DFT-HSE06 predicts that FeAuF₆ (R3̄) has a frequency of the lowest Γ-point optical mode (negative values denote imaginary frequencies) of 87.52 1/cm. DFT-PBEsol predicts that LaSH (P63/mmc) has a frequency of the lowest Γ-point optical mode (negative values denote imaginary frequencies) of 100.1 1/cm. MACE-MPA-0 (machine-learned potential) gives Na₂HgSiTe₄ (I4̄2m) a frequency of the lowest Γ-point optical mode (negative values denote imaginary frequencies) of 25.17 1/cm. DFT-PBEsol predicts that BeGaAlTe₄ (I4̄) (+1.6% biaxial strain in the (001) plane, other dimensions held) has a frequency of the lowest Γ-point optical mode (negative values denote imaginary frequencies) of 66.68 1/cm. DFT-HSE06 gives Y₂Pt₂Sn (Immm) a frequency of the lowest Γ-point optical mode (negative values denote imaginary frequencies) of 73.57 1/cm. Tersoff (force field) predicts that ordered Si₀.₅Ge₀.₅ (P3m1) (at 1.5 GPa) has a frequency of the lowest Γ-point optical mode (negative values denote imaginary frequencies) of 71.75 1/cm. When unstrained LaAlO3 (R-3c) is measured, the thermal conductivity is 9 W/(m K) (295 K) and the thermal conductivity is 11.5 W/(m K) (295 K, dc heated bar). DFT-PBEsol predicts that rhombohedral perovskite LaAlO₃ (-0.8% uniaxial strain along [0001]) has a frequency of the lowest Γ-point optical mode (negative values denote imaginary frequencies) of 50.62 1/cm, an average κ_L at 300 K of 9.283 W/mK, an in-plane (⊥ c) lattice thermal conductivity at 300 K of 8.525 W/mK, a lattice thermal conductivity in the c direction at 300 K of 10.80 W/mK and a κ_l,avg (300 K, no isotope scattering) of 9.292 W/mK. DFT-PBEsol predicts that LiIn₂SbTe₂ (I4̄m2) (-1.5% biaxial strain in the (110) plane) has a frequency of the lowest Γ-point optical mode (negative values denote imaginary frequencies) of 34.36 1/cm. DFT-PBEsol gives Zr₃CuAl₃Ge₂ (P6̄2m) a frequency of the lowest Γ-point optical mode (negative values denote imaginary frequencies) of 121.3 1/cm. optB88-vdW gives CuAg₂Pd (I4/mmm) a frequency of the lowest Γ-point optical mode (negative values denote imaginary frequencies) of 109.2 1/cm. GFN1-xTB (tight binding) predicts that B3N2P (I-4m2) (at 6 GPa) has a frequency of the lowest Γ-point optical mode (negative values denote imaginary frequencies) of 328.5 1/cm. DFT-PBEsol gives CuGa₂AsS₂ (I4̄m2) a frequency of the lowest Γ-point optical mode (negative values denote imaginary frequencies) of 69.47 1/cm. HISS predicts that L21 ZrRu₂Sn has a frequency of the lowest Γ-point optical mode (negative values denote imaginary frequencies) of 194.8 1/cm. optPBE-vdW predicts that TeOF₂ (P1) has a frequency of the lowest Γ-point optical mode (negative values denote imaginary frequencies) of 122.3 1/cm. DFT-HSE06 gives TiNiAgAl (F4̄3m) (at 8 GPa) a frequency of the lowest Γ-point optical mode (negative values denote imaginary frequencies) of 121.9 1/cm. PET-OMAD-S (machine-learned potential) predicts that ScPt₂In (P4/mmm) has a frequency of the lowest Γ-point optical mode (negative values denote imaginary frequencies) of 81.14 1/cm. DFT-PBEsol predicts that rock-salt CaO (Fm3̄m) (+3% uniaxial strain along [110]) has a frequency of the lowest Γ-point optical mode (negative values denote imaginary frequencies) of 243.3 1/cm. r2SCAN+D3(BJ) predicts that ReMo3Se8 (P-6m2) has a frequency of the lowest Γ-point optical mode (negative values denote imaginary frequencies) of 17.53 1/cm. SevenNet-l3i5 (machine-learned potential) predicts that GaAlB2N4 (Cm) has a frequency of the lowest Γ-point optical mode (negative values denote imaginary frequencies) of 187.6 1/cm. PET-OMat-S+D3(BJ) (machine-learned potential) gives Ba₃Ga₂WO₉ (P3̄m1) a frequency of the lowest Γ-point optical mode (negative values denote imaginary frequencies) of 86.01 1/cm, an average κ_L at 300 K of 3.276 W/mK, an in-plane (⊥ c) lattice thermal conductivity at 300 K of 3.066 W/mK, a lattice thermal conductivity in the c direction at 300 K of 3.695 W/mK and a κ_l,avg (300 K, no isotope scattering) of 3.283 W/mK. DFT-r2SCAN gives CdHg2ZnTe4 (P-4m2) (+2% biaxial strain in the (110) plane, other dimensions held) a frequency of the lowest Γ-point optical mode (negative values denote imaginary frequencies) of 22.92 1/cm. DFT-HSE06 gives SrMgAg2In2 (P-3m1) (+1.5% shear strain between [1-100] and [0001]) a frequency of the lowest Γ-point optical mode (negative values denote imaginary frequencies) of 46.71 1/cm. DFT-PBEsol gives L12 TiPd3 (Pm-3m) (-1.5% uniaxial strain along [111]) a frequency of the lowest Γ-point optical mode (negative values denote imaginary frequencies) of 142.1 1/cm. PET-OMAD-S (machine-learned potential) predicts that ordered In₀.₂Ga₀.₂Al₀.₆N (R3m) has a frequency of the lowest Γ-point optical mode (negative values denote imaginary frequencies) of 75.12 1/cm, an average κ_L at 300 K of 77.10 W/mK, an in-plane (⊥ c) lattice thermal conductivity at 300 K of 100.7 W/mK and a κ_l,avg (300 K, no isotope scattering) of 79.10 W/mK.